DFT results

Compound; Space group; Case; Method; Result; measured
BeCdSe2; P-4m2; -; PBEsol; E_form -0.6 eV/atom; -
body-centered tetragonal In; -; [110] axis strained uniaxially by +1.6%; PBEsol; mean atomic volume 26 Å³/atom; unstrained In (I4/mmm): volume 25.49 Å³/atom (diffraction)
MgScInS4; #74; -; PET-OMAD-S (machine-learned potential); mean atomic volume 21 Å³/atom; -
Mn6Ga2SnSi3; Cmmm; -; vdW-DF-cx; magnetization M 0.8 Bohr magnetons per atom; -